Task: estimate the PBEsol result for a nanosheet of 1T-SnSSe (1 ML) (remark: doubtful: it includes the strain energy of another functional's geometry).
Answer: enthalpy of formation -0.38 eV/atom

Q: What does PBE give for Pb3In3Na2 (Pmmm)?
A: The enthalpy of formation is -0.10 eV/atom.

Q: What does r2SCAN give for ordered Zr0.25Hf0.75O2 (Cmmm)?
A: The enthalpy of formation is -3.74 eV/atom.

Task: estimate the r2SCAN result for 1T-TaS2 (P-3m1) (remark: doubtful: it includes the strain energy of another functional's geometry).
Answer: enthalpy of formation -1.18 eV/atom
In the lab, TaS2 (P63/mmc) shows a formation enthalpy of -1.223 eV/atom (powder, Kubaschewski's thermochemical tables).

Q: What does r2SCAN give for a nanosheet of ZrHf2SeS5 (remark: doubtful: it includes the strain energy of another functional's geometry)?
A: The enthalpy of formation is -1.76 eV/atom.

Q: What does PW91 give for Sn2ZrSr3O9 (Cmmm)?
A: The enthalpy of formation is -2.60 eV/atom.

Task: estimate the PBE+D3(BJ) result for Nb2Mo2S3Se2Te3 (Pm).
Answer: enthalpy of formation -0.74 eV/atom

Q: What does PBEsol+D3(BJ) give for luzonite AlGa3As4 (P-43m)?
A: The enthalpy of formation is -0.31 eV/atom.

Task: estimate the PBE result for Sn2Cu3Mn3 (Amm2).
Answer: enthalpy of formation 0.12 eV/atom

Task: estimate the MACE-MPA-0+D3(BJ) (machine-learned potential) result for a nanosheet of ordered SnS1.75Se0.25 (Cm) (1 ML).
Answer: enthalpy of formation -0.44 eV/atom

Task: estimate the r2SCAN result for Zn4Cd2Se3Te3 (P3m1).
Answer: enthalpy of formation -0.66 eV/atom

Q: What does PBE give for ordered Hf0.5Ti0.5O2 (P2_1) (remark: doubtful: it includes the strain energy of another functional's geometry)?
A: The enthalpy of formation is -3.28 eV/atom.
When HfTiO4 (orthorhombic alpha-PbO2 type, disordered, Pbcn) is measured, the formation enthalpy is -2034 kJ/mol (powder, 298 K, oxide-melt solution calorimetry with tabulated oxide enthalpies).

Q: What does LDA give for Ge2Se3S (P1) (remark: doubtful: it includes the strain energy of another functional's geometry)?
A: The enthalpy of formation is -0.24 eV/atom.

Task: estimate the PBEsol result for rock-salt TaC.
Answer: enthalpy of formation -0.68 eV/atom
Experimentally, it has a formation enthalpy of -34 kcal/mol (cubic face-centered).

Q: What does PBEsol give for ordered Zr0.5Ti0.5O2 (P2_1)?
A: The enthalpy of formation is -3.31 eV/atom.
Experimentally, ZrTiO4 (orthorhombic alpha-PbO2 type, disordered, Pbcn) has a formation enthalpy of -2015 kJ/mol (powder, 298 K, oxide-melt solution calorimetry with tabulated oxide enthalpies).

Task: estimate the revTPSS result for ordered Pt2Ge0.25Si0.75 (Pm) (remark: doubtful: it includes the strain energy of another functional's geometry).
Answer: enthalpy of formation -0.58 eV/atom

Q: What does PET-MAD-S 1.6 (machine-learned potential) give for ZnHg2TeS2 (Imm2)?
A: The enthalpy of formation is -0.41 eV/atom.

Task: estimate the rev-vdW-DF2 result for Cu5Co4Si3 (P-43m) (remark: doubtful: it includes the strain energy of another functional's geometry).
Answer: enthalpy of formation 0.16 eV/atom

Task: estimate the rVV10 result for ordered MoSe0.5Te1.5 (Pmm2) (remark: doubtful: it includes the strain energy of another functional's geometry).
Answer: enthalpy of formation -0.22 eV/atom

Task: estimate the r2SCAN result for ordered Hf0.5Zr0.5Br4 (P2) (remark: doubtful: it includes the strain energy of another functional's geometry).
Answer: enthalpy of formation -1.76 eV/atom

Q: What does PBEsol give for ordered Hf0.25Zr0.75O2 (P1)?
A: The enthalpy of formation is -3.58 eV/atom.

Q: What does PBEsol give for Al4InScN6 (Cm) (remark: doubtful: it includes the strain energy of another functional's geometry)?
A: The enthalpy of formation is -1.28 eV/atom.

Q: What does MACE-MPA-0+D3(BJ) (machine-learned potential) give for spinel In2CdO4?
A: The enthalpy of formation is -1.67 eV/atom.

Task: estimate the MACE-MPA-0 (machine-learned potential) result for Ta2ZrC3 (P-3m1).
Answer: enthalpy of formation -0.77 eV/atom